Simulation summary

crystal  space group  system  method  remark  result  expt.
magnesium zinc oxide MgZnO2  No. 115  -2% biaxial strain in the (001) plane  LDA  -  calculated band-gap energy 2.0 eV  Mg0.5Zn0.5O (alloy): band gap = 4.5 eV (film)
lutetium gallium oxide LuGaO3  No. 194  -  r2SCAN  -  V/N 12 Å^3/atom  -
rock-salt PbTe  Fm-3m  -  PBE  -  elastic modulus C11 108.1 GPa  C11 = 105.3 GPa (altaite, 298 K)
pyrite-type RuTe2  -  -  PBE  -  V/N 23 Å^3/atom  volume = 21.75 Å³/atom (diffraction)
Cs2AgYF6  Fm-3m  -  r2SCAN  -  V/N 20 Å^3/atom  -
Ag2ClBr  No. 74  -  PET-MAD-S 1.6 (machine-learned potential)  -  V/N 23 Å^3/atom  -
ZrTiV2Co4Si4  Pm  -2% biaxial strain in the (001) plane  PBEsol  -  electronic density of states near the Fermi level (within about 0.4 eV) 0.801 states/eV per atom  -
Mo2Se3Te  No. 156  -1% biaxial strain in the (0001) plane  PBE+D3(BJ)  -  calculated band-gap energy 0.6 eV  Mo2Se3Te (alloy, P63/mmc): optical gap = 1.42 eV (1 layer, photoluminescence peak)
IrTe2  P-3m1  -  r2SCAN+D3(BJ)  -  V/N 24 Å^3/atom  IrTe2 (C2): volume = 23.77 Å³/atom (100 K, diffraction)
GeBi2Se2Te2  I-4m2  -  PET-OMat-S (machine-learned potential)  -  V/N 32 Å^3/atom  -
Sn2GePb  No. 115  -  vdW-DF2  -  wavenumber of the lowest-lying optical phonon at the Brillouin zone centre (negative if imaginary) 23.13 cm^-1  -
MnSiN2  No. 33  spins ferromagnetic  HSE06  -  calculated band-gap energy 2.9 eV  MnSiN2 (Pna21): band gap = 3.5 eV (powder, diffuse reflectance)
WTiO4  Cmmm  +1% biaxial strain in the (010) plane  PBEsol  -  electronic density of states near the Fermi level (within about 0.2 eV) 0.609 states/eV per atom; energy difference ΔE with respect to the unstrained lattice 4.241 meV per atom; mean biaxial stress (tension positive) 6.131 GPa  -
In2PAs  Pm  -  GFN1-xTB (tight binding)  -  wavenumber of the lowest-lying optical phonon at the Brillouin zone centre (negative if imaginary) 11.12 cm^-1  -
ZrNbRu2Si2  Pm  at 4 GPa  r2SCAN  -  V/N 15 Å^3/atom  -
CsKTe  F-43m  -  PET-OMAD-S+D3(BJ) (machine-learned potential)  without LO-TO splitting  ω_max(Γ) 96 cm^-1  -
La3Ti2N3O4  No. 119  -  LAK  -  direction-averaged hole mass mh (harmonic mean) 0.620 m₀  -
indium gallium aluminum antimonide InGa3AlSb5  No. 44  +1.2% biaxial strain in the (001) plane  PBE+D4  -  mean biaxial stress (tension positive) 0.799 GPa  -
La2NiSiTe6  No. 123  at 5 GPa  r2SCAN  -  V/N 27 Å^3/atom  -
HAsS3  R-3  -  PBE+D3(BJ)  -  V/N 16 Å^3/atom  -
CuO  P42/mmc  +2.4% uniaxial strain along [001], other dimensions held  PBE  -  mean nearest-neighbour (NN) spacing 1.981 angstrom; d_min(O–first shell) 1.981 angstrom; maximum distance from O to its first-shell neighbors 1.981 angstrom  -
Zn2SSe  No. 156  -  r2SCAN  -  direction-averaged hole mass mh (harmonic mean) 0.367 m₀  -
Cd2Si2S3Te3  No. 12  -  LDA  -  V/N 23 Å^3/atom  -
Ta5W3C8  R-3m  -  PBEsol  -  volumetric mass density 15.11 g/cc; mean nearest-neighbour (NN) spacing 2.196 angstrom; cell length a 3.114 angstrom; lattice constant c 60.95 angstrom; mean W-site bond distance (CN = 6) 2.185 angstrom  -
Al2CO  No. 187  at 6 GPa  LDA  -  V/N 10 Å^3/atom  -
strontium cobalt phosphide SrCo2P2  No. 139  -  vdW-DF-C09  -  ΔEf -0.9 eV atom⁻¹  -
NiCu  Pm-3m  -  PBEsol  -  avg. Fermi velocity vF 2.101 10⁵ m/s; highest spin magnetic moment among all atomic sites 0.166 Bohr magnetons  -
strontium boride SrB6  No. 221  -  r2SCAN  doubtful: so small a gap may close between the k-points  calculated band-gap energy 0.0 eV  band gap = 1.15 eV (cubic hexaboride, single crystal, ARPES)
AsTaO4  Cmmm  -  MACE-MPA-0+D3(BJ) (machine-learned potential)  -  V/N 12 Å^3/atom  -
SnSi3  P3  on the lattice of GeSi3  HSE06@PBE  -  calculated minimum direct band gap 1.097 eV  -
iron aluminum boride Fe2AlB2  No. 65  -  PBEsol  -  electronic density of states near the Fermi level (within about 0.2 eV) 0.504 states/eV per atom; electron spin polarization in an energy window around EF -10.71 %; highest spin magnetic moment among all atomic sites 1.163 Bohr magnetons  ordered moment = 1 μB (orthorhombic AlFe2B2 type, powder, for Fe, magnetometry)
ScNbSe2Te2  No. 187  -  vdW-DF-cx  -  calculated band-gap energy 0.0 eV  -